Computed values

crystal; symmetry; system; theory; remark; computed band gap [eV]; measured
Pb5Se4Te; C2/m; -; vdW-DF3-opt1; -; 0.4; -
NiCoHfSi2; I-4m2, tetragonal; -; GAM; -; 0.0; -
tolovkite (IrSbS); -; -; evGW0@r2SCAN; -; 1.7; -
ZnRh2Pd; I-4m2, tetragonal; -; HISS; -; 0.0; -
Ga4Al3PAs6; R3m; +1.5% uniaxial strain along [0001]; DD-r2SCANH; -; 1.8; -
Ni3CoLa4Ca2; Cm, monoclinic; -; HSE06; -; 0.0; -
PtNiF6; R-3, rhombohedral; -; HSE06; -; 4.4; -
HSF; P212121, orthorhombic; -; HSE06+D3; doubtful: two programs disagree under rVV10; 3.5; -
HfSeH2; R3m, rhombohedral; -; GW (G0W0 from HSE06); -; 1.5; -
NbGaF6; P312; +1.6% biaxial strain in the (0001) plane; HSE06; -; 4.2; -
GaV2C MAX phase; -; +3.6% uniaxial strain along [11-20]; PBEsol; -; 0.0; -
SnAsSe; Pnna, orthorhombic; -; HSE06+D3(BJ); -; 1.9; -
BiKCsF6; P3m1, trigonal; -; HSE06; -; 0.0; -
Ga2Te3; I41md; +1.5% biaxial strain in the (001) plane; HISS; -; 2.0; unstrained Ga2Te3 (F-43m): band gap 1.1 eV (298 K)
Ga5PAs4; I-4m2; +1.6% biaxial strain in the (001) plane, other dimensions held; TM; doubtful: the cell isn't fully relaxed; 0.8; unstrained GaP0.2As0.8 (alloy, F-43m): band gap 1.65 eV (300 K, direct, electroreflectance)
SiC; Imm2; -; GLLB-SC; -; 0.7; SiC (phase not stated): band gap 2.86 eV (single crystal, 300 K, optical absorption)
TiWSi3C5; P3m1, trigonal; -2.4% uniaxial strain along [11-20]; HSE06; -; 0.0; -
Ca2LiAsO; P4/mmm, tetragonal; -; r2SCAN; -; 0.8; -
Au2RbKCs2P2; Pm, monoclinic; -; HSE06; -; 1.4; -
Li2NaBrI2; I4/mmm, tetragonal; -; HSE06; -; 5.0; -
Al2InLaN4; I-4, tetragonal; -; PBEsol; -; 0.9; -
Sr2CrSbO6; C2/m; -; HISS; -; 4.5; -
InSc2YN4; I4/mmm, tetragonal; -; PBEsol; -; 0.6; -
Li2KF3; Immm, orthorhombic; +1.6% biaxial strain in the (010) plane; SCAN+rVV10; -; 7.8; -
Au4V3Nb5; P1, triclinic; -; HSE06; -; 0.0; -
Fe7Al2; P-3m1; +3.6% biaxial strain in the (0001) plane; PBEsol; -; 0.0; -
Ba3P2S8; R-3m; -; r2SCAN; -; 2.1; -
TiYNO2; I212121, orthorhombic; -; HSE06; -; 2.5; -
wolframite-type magnesium molybdate; -; at 2 GPa; HSE06; -; 4.1; MgMoO4 (C2/m) at ambient pressure: band gap 4.97 eV (single crystal, optical absorption edge)
AlNbO4; P2/c; -; PBEsol; -; 3.2; -
HfK2BaSe3S; P1, triclinic; -; r2SCAN; -; 3.2; -
Li2BaSbP; I4mm; -; SOGGA11-X; -; 2.0; -